| Compound | Space group | Case | experiment | Functional | Remark | Result |
|---|---|---|---|---|---|---|
| LaAu10Ag2 | P-1 | - | - | mBEEF | - | mean density of states in a window of roughly ±0.4 eV centred on E_F 0.289 states/eV per atom |
| ZrGa2-type TiAl2 | - | Sn-for-Al substitution (Sn_{Al}) (site 1 of 3), 1 of 24 replaced | - | BLYP | doubtful: it includes the strain energy of another functional's geometry | substitution energy 1.4 eV |
| Y5InAl4(110) | P4/mmm | slab thickness = 7.6 Å | - | r²SCAN | - | E_vac − E_F 3.7 eV |
| ZrTi2VS8 | P-1 | neutral Ti interstitial (Ti_{i}), 36-atom cell, μ_i = μ_i(pure element) | - | r²SCAN | - | formation enthalpy -5.5 eV |
| IrNiCu2 | P4mm | - | - | r²SCAN+rVV10 | - | V/N 12 Å³ per atom |
| alpha-FeSO4 | Cmcm | neutral missing O atom (v_{O}) (2-fold site), 36-atom cell, μ_i = μ_i(pure element) | - | PBEsol | doubtful: the cell isn't fully relaxed | formation enthalpy 2.5 eV |
| Ga2Al2NP3 | Cm | (010) surface, 9.1 Å film | - | WC | - | electron affinity 4.4 eV |
| ilmenite-type NiTiO3 | - | Fe-for-Ti substitution (Fe_{Ti}), 1 of 8 replaced | - | r²SCAN+rVV10 | not the ground state; doubtful: it includes the strain energy of another functional's geometry | substitution energy 6.3 eV |
| orthorhombic BeSiN2 | - | Ga-for-Be substitution (Ga_{Be}), 1 of 8 replaced | - | r²SCAN | - | a-axis length 5.012 Å; cell length b 5.785 Å; lattice constant c 4.745 Å; average of the 4 shortest interatomic distances from the doping site 1.950 Å; atomic volume change ΔΩ/Ω_0 3.159 % |
| MgRuO4 | - | (001)-oriented film, ~8 Å slab cut parallel to {101} of the tetragonal parent structure, with S occupying the outermost O sites | - | r²SCAN | doubtful | E_vac − E_F 6.1 eV |
| HgTl | - | (110) film, about 11 Å thick, with Zn for the outermost Hg | - | HSE03 | - | mean density of states in a window of roughly ±0.2 eV centred on E_F 0.415 states/eV per atom |
| α-Cu3V2O8 | - | - | a = 5.18 Å (X-ray diffraction, on the paper's own axes) | PBEsol | - | a-axis length 5.101 Å; cell length b 5.308 Å; lattice constant c 6.546 Å |
| BiSb3Te6 | C2 | Se-for-Te substitution (Se_{Te}) (site 3 of 6), 1 of 18 replaced | - | PBEsol | - | a-axis length 7.538 Å; cell length b 22.38 Å; lattice constant c 4.393 Å; average of the 6 shortest interatomic distances from the doping site 3.059 Å; atomic volume change ΔΩ/Ω_0 -0.979 % |
| SnSe | P2_1/m | two-dimensional (2D) nanosheet, 4-layer slab | - | HSE06 | doubtful: the cells may differ in a second way, such as a distortion that only some of them made, so their differences needn't come from the stated change | CBM effective mass 0.15 m₀ |
| rutile SnO2 | P42/mnm | Au substituting for Sn, 25% Au | - | r²SCAN | doubtful | average of the 6 shortest interatomic distances from the doping site 2.080 Å; atomic volume change ΔΩ/Ω_0 1.172 % |
| Cu8In3Sn | Cm | neutral missing In atom (v_{In}) (next to 12 Cu, 1 In and 3 Sn), 36-atom cell, μ_i = μ_i(pure element) | - | r²SCAN | - | formation enthalpy 0.4 eV |
| Fe2Pt5Ni3 | C2/m | - | - | PET-OMat-S (machine-learned potential) | - | B_0 203 GPa |
| LaY5Al4(101) | P4/mmm | slab thickness = 10.5 Å | - | HSE12 | doubtful: it includes the strain energy of another functional's geometry | surface formation energy 1.3 J/m² |
| AgHS | Aem2 | two-dimensional (2D) nanosheet, 2-layer slab | - | r²SCAN+D3(BJ) | - | ionization potential (IP) 5.5 eV |
| YRu4P2 | P42/mnm | (001) surface, 9.4 Å film | - | r²SCAN | - | avg. NN distance r_NN 2.418 Å; slab thickness d between the centres of the outermost atoms 7.582 Å; smallest interatomic separation 2.326 Å |
| Sr3SiCl2(010) | Immm | slab thickness = 13.2 Å | - | HISS | - | electron affinity 1.2 eV |
| BiSbOS2 | Cmme | Se-for-S substitution (Se_{S}) (4-fold site), 1 of 12 replaced | - | r²SCAN+D3(BJ) | - | a-axis length 5.512 Å; cell length b 5.538 Å; lattice constant c 13.67 Å; average of the 4 shortest interatomic distances from the doping site 2.813 Å; atomic volume change ΔΩ/Ω_0 0.936 % |
| TiTaIr2 | P4/mmm | (110) surface, 8.2 Å film | - | PBEsol | - | mean density of states in a window of roughly ±0.2 eV centred on E_F 0.876 states/eV per atom |
| Sc2Rh4ZnGa | P4/mmm | neutral antisite Sc on the Ga sublattice (Sc_{Ga}), 32-atom cell, μ_i = μ_i(pure element) | - | PET-OMAD-S (machine-learned potential) | - | formation enthalpy 0.1 eV |
| Rb2GeF6 | P63mc | Ra substituting for Rb (site 1 of 2), 1 in 8 | - | HSE06 | doubtful: two programs disagree under PBEsol | total spin magnetic moment of the cell 1 μB; largest atomic spin magnetic moment 0.283 μB |
| Mg2LaAu4Zn | R-3m | - | - | PET-OMAD-S (machine-learned potential) | - | B_0 81 GPa |
| La2PtSe | P6_3/mmc | - | - | PBEsol | - | V/N 28 Å³ per atom |
| YAgPd6O8 | Pm-3 | neutral missing Pd atom (v_{Pd}), 32-atom cell, μ_i = μ_i(pure element) | - | optB88-vdW | doubtful: it includes the strain energy of another functional's geometry | formation enthalpy 1.3 eV |
| triclinic La2W2O9 | - | Sc-for-W substitution (Sc_{W}) (5-fold site), 1 of 4 replaced | - | PBEsol | - | total spin magnetic moment of the cell 3 μB; largest atomic spin magnetic moment 0.541 μB |
| MgMnAu2 | - | (110)-oriented film, thickness ~9 Å, Al replacing the outermost Mg atoms | - | HSE03 | - | E_vac − E_F 4.5 eV |
| orthorhombic LaInO3 | Pnma | - | - | BLYP | doubtful: it includes the strain energy of another functional's geometry | enthalpy of formation -2.5 eV/atom |
| CoNbGe2 | P4/nmm | - | - | PBEsol | - | mean density of states in a window of roughly ±0.4 eV centred on E_F 0.644 states/eV per atom |